First-principles data

α-NiS (P63/mmc) / DFT-PBEsol / resistivity from phonons at 300 K (in the basal plane): 52.30 μΩ cm / resistivity from phonons at 300 K (along c): 28.34 μΩ cm / electron-phonon coupling constant λ: 0.768 / electrons' mean free path at 300 K: 3.082 nm
potassium hexafluoroarsenate (KAsF6) (No. 166) / DFT-PBEsol / bulk modulus: 18 GPa
C54-titanium disilicide / DFT-PBE / volume: 14.2 Å³/atom [expt.: volume = 14.14 Å³/atom (diffraction)]
ZrTa3C4 (Pm-3m) / PET-OMAD-S (machine-learned potential) / transverse speed of sound in a polycrystal: 3.544 km/s / elastic Debye temperature: 523.1 K
InAlP2 (No. 156), +1.6% biaxial strain in the (0001) plane / GLLB-SC / electron effective mass: 0.23 m_e
HfMoC (No. 156) / DFT-PBEsol / resistivity at 300 K: 112.8 μΩ cm
La3PbTe4 (No. 221) / rev-vdW-DF2 / density of states within about 0.4 eV of the Fermi level: 0.583 states/eV per atom / highest zone-centre vibration of the computed cell: 140.8 cm⁻¹
L12 LaPd3 (No. 221) / PET-OMAD-S (machine-learned potential) / lowest optical phonon at the zone centre (negative if imaginary): 99.83 cm⁻¹
ScGaAl2N4 (No. 111), +3.6% biaxial strain in the (001) plane, other dimensions held / MACE-MPA-0 (machine-learned potential) / energy relative to the unstrained cell: 34.03 meV/atom / mean in-plane stress, positive in tension: 11.79 GPa
Cs3NaI4 (No. 221) / DFT-PBEsol / bulk modulus: 11 GPa
NaInSe2 (R-3m), at 4 GPa / DFT (LDA) / volume: 21.5 Å³/atom [expt.: NaInSe2 (R-3m) at ambient pressure: volume = 23.79 Å³/atom (diffraction)]
MgBe (No. 51) / DFT-PBE / volume: 14.8 Å³/atom